Calculated properties

MgSiTa2O8 [P2] by DFT (PBEsol) => incompressibility 206 GPa
NbS2, isolated sheet by DFT (PBEsol) => D(E) averaged from about 0.2 eV below to about 0.2 eV above EF 0.875 states/eV per atom
ErNi2Si2 [I4/mmm], +1.5% biaxial strain in the (100) plane by CHGNet 0.3.0 (machine-learned potential) => average volume per atom 14.9 A^3/atom; vs measured: unstrained ErNi2Si2 (I4/mmm): volume 14.84 Å³/atom (295 K, diffraction)
rhombohedral NaTaN2 [R-3m] by LDA+U => conduction-band effective mass 0.34 mₑ
In3Al2GaSe4Te2, isolated sheet, +1.5% uniaxial strain along the shortest lattice vector by DFT (PBEsol) => conduction-band effective mass 0.21 mₑ
tetragonal Sr3Ti2RuO9 [P4/mmm] by r2SCAN meta-GGA => E_form -2.99 eV per atom
orthorhombic SnSi2O6 [C222], uniaxial strain ε = -1.2% along [010] by HSE06@PBE => calculated smallest direct gap 5.160 eV
delta′-Ti2N [I41/amd], +1.5% biaxial strain in the (001) plane by DFT (PBE) => perpendicular strain ε⊥ along the (001) normal -0.895 %
trigonal HfNbCrN3 [P3m1] by DFT (PBE) => D(E) averaged from about 0.2 eV below to about 0.2 eV above EF 0.342 states/eV per atom, spin polarisation near the Fermi level -6.55 %, maximum spin magnetic moment on a single atom 2.286 μ_B
Ruddlesden–Popper Li2SrNb2O7 [I4/mmm], (001) biaxial strain, ε = +1% by DFT (PBEsol) => perpendicular strain ε⊥ along the (001) normal -1.363 %
corundum-type In2O3 [R-3c] by DFT-LDA => calculated smallest direct gap 1.161 eV; vs measured: In2O3 (cubic bixbyite, Ia-3): band gap 2.9 eV
BaSrBi4O12 [P2/m] by MACE-MPA-0 (machine-learned potential) => average volume per atom 17.7 A^3/atom